Computed values

formula; symmetry; method; result; observed
LaTaO4; #36; r²SCAN; "cell length a 3.952 Å; lattice parameter b 14.71 Å; cell parameter along the c axis 5.648 Å; theoretical density 7.763 g/cm3; mean nearest-neighbour distance 2.021 Å; average distance from Ta to its 6 nearest neighbors 1.987 Å"; a = 3.931, b = 14.793, c = 5.618 Å (diffraction, on the paper's own axes)
CaRu2O6; P-31m; SevenNet-l3i5 (machine-learned potential); bulk modulus K 89 GPa; -